First-principles data

[rev-vdW-DF2] orthorhombic TaNiSi2(100) surface [Pmn2_1], 6.1 Å film: computed band gap = 0.00 eV
[PBE+D3(BJ)] monoclinic Bi5SbTe9 [Cm], neutral antisite Bi on the Te sublattice (Bi_Te) (site 3 of 6), 30-atom cell: mean outward shift of the defect site's first shell of neighbours = -0.062 Å, largest shift of a host atom = 0.076 Å
[PET-OMat-S+D3(BJ) (machine-learned potential)] orthorhombic MgSiN2(100) surface [Pna2_1], 8.0 Å film: surface energy = 2.31 J/m2
[r2SCAN] tetragonal gamma-LiAlO2, neutral antisite Al on the Li sublattice (Al_Li), 32-atom cell, from the pure elements (remark: doubtful: it includes the strain energy of another functional's geometry): formation energy = 4.34 eV
[r2SCAN] orthorhombic WMoP2I2 [Pmc2_1] (remark: doubtful: it includes the strain energy of another functional's geometry): formation energy = 0.02 eV/atom
[PBEsol] monoclinic Ti7NiSi8 [Cm], neutral Si-site vacancy (V_Si) (site 6 of 6), 32-atom cell, from the pure elements (remark: doubtful: it includes the strain energy of another functional's geometry): formation energy = 2.58 eV
[PBEsol] trigonal In2GaAlN4 [P3m1], neutral Ga-site vacancy (V_Ga), 32-atom cell: net spin moment of the cell = 2.952 μB, largest spin moment on one atom = 0.610 μB
[PBE] wurtzite InN(11-20) surface [P6_3mc], 3.5 Å film: computed smallest direct gap = 1.317 eV [measured: bulk InN (P63mc): band gap = 0.7 eV (photoluminescence)]
[PBE] hexagonal TaNbN2 [P-6], O-on-N substitution (O_N), 1 in 18: density of states within about 0.4 eV of the Fermi level = 0.164 states/eV per atom
[HSEsol] orthorhombic InGaAsSb(100) surface [Pmm2], 10.9 Å film: computed smallest direct gap = 1.017 eV
[PBEsol] cubic Rb2SnI6: volume = 41.8 Å³/atom [measured: volume = 43.36 Å³/atom (diffraction)]
[PBE+D3(BJ)] orthorhombic K2AgAs [Cmcm], Sn-on-As substitution (Sn_As), 12.5% Sn: net spin moment of the cell = 1 μB, largest spin moment on one atom = 0.474 μB
[LDA] In2Al3P4As [Cm], Cd substituting for In, 1 in 6 (remark: doubtful: it includes the strain energy of another functional's geometry): substitution energy = 1.09 eV
[PBE+D3(BJ)] trigonal Zr2WMoS8 [P3m1], neutral S-site vacancy (V_S) (site 6 of 8), 36-atom cell: density of states within about 0.4 eV of the Fermi level = 0.284 states/eV per atom
[PBE] monoclinic Al4SiO8 [C2/m], neutral O-site vacancy (V_O) (next to 4 Al), 26-atom cell: mean outward shift of the defect site's first shell of neighbours = -0.044 Å, largest shift of a host atom = 0.264 Å
[MACE-MPA-0 (machine-learned potential)] monoclinic HfMoAs4 [Cm], Zn-on-As substitution (Zn_As) (next to 3 As, 2 Hf and 3 Mo), 1 in 24: substitution energy = 1.08 eV
[PBE+D3(BJ)] NbWSe2Te2 [P3m1], neutral Te-on-Se antisite (next to 3 Nb), 24-atom cell, from the pure elements: formation energy = 0.74 eV
[PET-OMat-S (machine-learned potential)] L21 MnNi2Si, neutral Mn-site vacancy (V_Mn), 32-atom cell, from the pure elements: formation energy = 0.68 eV
[PBEsol] monoclinic Ti3Sn2Sb2(110) surface [C2/m], 8.0 Å film: surface energy = 0.96 J/m2
[HSE06] rhombohedral GaAlB3N5 [R3m], Sn-on-Al substitution (Sn_Al), 1 in 4 (remark: doubtful): net spin moment of the cell = 1 μB
[r2SCAN+rVV10+SOC] monoclinic In2Al2AsSb3 [Pm], neutral Sb-site vacancy (V_Sb) (site 3 of 6), 32-atom cell, from the pure elements (remark: doubtful: it includes the strain energy of another functional's geometry): formation energy = 3.15 eV
[LDA] BaAl2 [Fd-3m], neutral C interstitial, 24-atom cell, Al-rich (remark: doubtful: it includes the strain energy of another functional's geometry): formation energy = 1.03 eV
[PBEsol+D3] HP3-SiS2 (remark: doubtful: it relaxed to a cell whose proportions differ from the given one's by over 8%): elastic constant C44 = 46.63 GPa, Poisson's ratio (Hill average) = 0.216, longitudinal speed of sound in a polycrystal = 5.203 km/s, transverse speed of sound in a polycrystal = 3.130 km/s, elastic Debye temperature = 376.0 K
[PBE] rhombohedral B2NP(11-20) surface [R3m], 5.8 Å film: surface energy = -0.14 J/m2